| formula | space group | system | functional | remark | result | lab value |
|---|---|---|---|---|---|---|
| Ba5Pd2Sn | Fmmm | - | r²SCAN | - | lattice constant a 12.30 Å; lattice constant b 12.36 Å; lattice constant c 16.01 Å | - |
| In4Sn3O12 | P1 | Mg replacing In (site 3 of 4), 1 in 8 | DFT-LDA | - | net spin moment of the cell 1 μB; largest spin moment on one atom 0.450 μB | - |
| CrCoPt2 | I4/mmm | (100) facet, 5.6 Å film | r²SCAN | not the ground state | computed band gap 0.00 eV | - |
| copper germanium sulfide | Cm | - | HSE | doubtful | computed band gap 0.69 eV | Cu2GeS3 (Cc): band gap 1.59 eV (exciton photoluminescence) |
| Zr2Rh2Au | P4/mbm | (100) facet, 3.7 Å film | r²SCAN+SOC | - | density of states within about 0.2 eV of the Fermi level 1.204 states/eV per atom | - |
| K2ZnSi2O6 | C2221 | N replacing O (site 1 of 4), 1 in 24 | GGA-PBEsol | - | net spin moment of the cell 1 μB; largest spin moment on one atom 0.484 μB | - |
| Zr2TiCo6P6 | Fmmm | - | SevenNet-0 (machine-learned potential) | - | shear modulus (Hill average) 37.32 GPa; Young's modulus (Hill average) 103.9 GPa; highest zone-centre vibration of the computed cell 461.2 cm⁻¹; energy of mixing from ZrCo2P2 and TiCo2P2 in the I4/mmm structure 4.639 meV/atom; Poisson's ratio (Hill average) 0.392; longitudinal speed of sound in a polycrystal 5.606 km/s | - |
| Rh3Ga2Al2 | R-3m | (0001) facet, 20.2 Å film | HISS+SOC | - | density of states within about 0.2 eV of the Fermi level 0.377 states/eV per atom | - |